{"formula": "InGa3AsSb3", "sg": "Cm", "case": "P = 3 GPa", "xc": "DFT (r2SCAN)", "a-axis lattice constant [Å]": 6.179, "unit cell dimension b [Å]": 5.405, "cell length c [Å]": 10.69, "crystal density [g/cm³]": 7.110, "mean NN distance [Å]": 2.737, "min. Ga–1NN distance [Å]": 2.627}
{"formula": "ScAlPAs", "sg": "R3m", "xc": "DFT (r2SCAN)", "formation enthalpy [eV per atom]": -0.88}
{"formula": "ZrVBr6", "sg": "P-31m", "xc": "rVV10", "volume [Å³ per atom]": 29.8}
{"formula": "AgTlSe", "sg": "Pnma", "xc": "PBEsol+D3(BJ)", "calculated minimum direct energy gap [eV]": 0.508}
{"formula": "yttrium oxytelluride (Y2O2Te)", "sg": "I4/mmm", "case": "P = 10 GPa", "xc": "DD-RSH-CAM", "calculated E_gap [eV]": 1.99}
{"formula": "TaW2Nb", "sg": "F-43m", "xc": "vdW-DF", "remark": "doubtful", "average band velocity magnitude at EF [10⁵ m/s]": 6.622}
{"formula": "Ba2SrWO6", "sg": "I4/m", "xc": "DFT-PBEsol", "remark": "without LO-TO splitting", "top zone-centre optical mode [cm⁻¹]": 802}
{"formula": "NaAsTe2", "sg": "R-3m", "xc": "vdW-DF-cx", "volume [Å³ per atom]": 29.1}
{"formula": "Hf3Ti3Fe4Ni2", "sg": "I4/mmm", "xc": "DFT (r2SCAN)", "DOS within ~0.4 eV of EF [states/eV per atom]": 0.766, "highest Gamma-point phonon wavenumber of the calculated cell [cm⁻¹]": 274.7, "mixing energy relative to Hf3Fe2Ni and Ti3Fe2Ni in the P4/mmm structure [meV/atom]": 30.46}
{"formula": "magnesite (magnesium carbonate)", "sg": "R-3c", "case": "P = 5 GPa", "xc": "r2SCAN+D4", "volume [Å³ per atom]": 8.8, "experiment": "MgCO3 (R-3c) at ambient pressure: volume 9.31 Å³/atom (diffraction)"}
{"formula": "Ge9Si", "sg": "I-4", "xc": "DFT-PBEsol", "bulk modulus K [GPa]": 70}
{"formula": "Y2MnRe3Al4C2", "sg": "Fmmm", "case": "in the unit cell of Y2MnFe3Al4C2", "xc": "DFT (r2SCAN)", "total magnetic moment per atom [μB per atom]": 0.14}
{"formula": "TiPt2S2Se4", "sg": "P3m1", "case": "(0001) biaxial strain, ε = -1%", "xc": "r2SCAN+D3(BJ)", "remark": "without LO-TO splitting", "top zone-centre optical mode [cm⁻¹]": 341}
{"formula": "Ti2V3Ni", "sg": "R-3m", "xc": "DFT (r2SCAN)", "formation enthalpy [eV per atom]": -0.14}
{"formula": "AgGaSSe", "sg": "C2/m", "xc": "r2SCAN+rVV10", "formation enthalpy [eV per atom]": -0.24}
{"formula": "AgAlSeTe", "sg": "Cc", "xc": "mBEEF", "formation enthalpy [eV per atom]": -0.59}
{"formula": "Ga4AsBi3", "sg": "R3m", "xc": "hybrid DFT (HSE06)", "calculated E_gap [eV]": 0.00}
{"formula": "AuSbS2", "sg": "Pm", "xc": "r2SCAN+D3(BJ)", "wavenumber of the lowest-lying optical phonon at the Brillouin zone centre (negative if imaginary) [cm⁻¹]": 59.81}
{"formula": "NiPbF6", "sg": "R-3", "xc": "r2SCAN0", "total magnetic moment per atom [μB per atom]": 0.25}
{"formula": "CsH2P", "sg": "Amm2", "xc": "DFT (r2SCAN)", "low-frequency dielectric constant": 9.3}
{"formula": "tungsten tetrachloride oxide (WOCl4)", "sg": "I4", "case": "(001) biaxial strain, ε = -1%", "xc": "r2SCAN+rVV10", "a-axis lattice constant [Å]": 8.344, "cell length c [Å]": 3.910, "crystal density [g/cm³]": 4.168, "mean NN distance [Å]": 2.104, "min. Cl–1NN distance [Å]": 2.291, "longest Cl bond length in the first coordination shell [Å]": 2.291, "experiment": "unstrained WOCl4 (I4): a = 8.48, c = 3.99 Å; unstrained WOCl4 (tetragonal, I4): density 3.971 g/cm³ (X-ray density)"}
{"formula": "Ir4Bi4TeSe3", "sg": "R3", "xc": "DFT-PBEsol", "wavenumber of the lowest-lying optical phonon at the Brillouin zone centre (negative if imaginary) [cm⁻¹]": 74.96}
{"formula": "Ca2CdI2Br4", "sg": "C2/m", "xc": "DFT (LDA)", "calculated E_gap [eV]": 2.40}
{"formula": "SrCu2Sn2", "sg": "C2/m", "case": "uniaxial strain ε = -1% along [001]", "xc": "hybrid DFT (HSE06)", "volume [Å³ per atom]": 22.5}
{"formula": "Li2CuBiS4", "sg": "I-42m", "xc": "hybrid DFT (HSE06)", "bulk modulus K [GPa]": 41}
{"formula": "HfNiBi", "sg": "F-43m", "case": "(110) biaxial strain, ε = -3%", "xc": "SCAN", "DOS within ~0.2 eV of EF [states/eV per atom]": 0.537, "average band velocity magnitude at EF [10⁵ m/s]": 5.024}
{"formula": "calcium ferrite-type strontium indium oxide", "xc": "DFT (r2SCAN)", "longest In bond length in the first coordination shell [Å]": 2.245}
{"formula": "YZnGa", "sg": "P63mc", "case": "at 12 GPa", "xc": "MS-B86bl", "volume [Å³ per atom]": 17.7}
{"formula": "β-gallium sesquiselenide", "sg": "Cc", "xc": "DFT (r2SCAN)", "min. Ga–1NN distance [Å]": 2.336, "longest Ga bond length in the first coordination shell [Å]": 2.470}
{"formula": "beta-Si3N4", "sg": "P63/m", "xc": "hybrid DFT (HSE06)", "calculated minimum direct energy gap [eV]": 6.022, "experiment": "Si3N4 (cubic spinel, Fd-3m): band gap 4.8 eV (powder, soft X-ray absorption and emission spectroscopy)"}
{"formula": "SnPtS2Se2", "sg": "C2/m", "case": "uniaxial strain ε = -0.8% along [001]", "xc": "r2SCAN+D3(BJ)", "volume [Å³ per atom]": 23.2}
{"formula": "tetradymite (Bi2Te2S)", "case": "sheared by +1.12% between the [1-100] and [0001] axes", "xc": "evGW0@r2SCAN", "calculated minimum direct energy gap [eV]": 0.742, "experiment": "unstrained Bi2Te2S (R-3m): band gap 0.22 eV (polycrystal, from the Seebeck coefficient against temperature)"}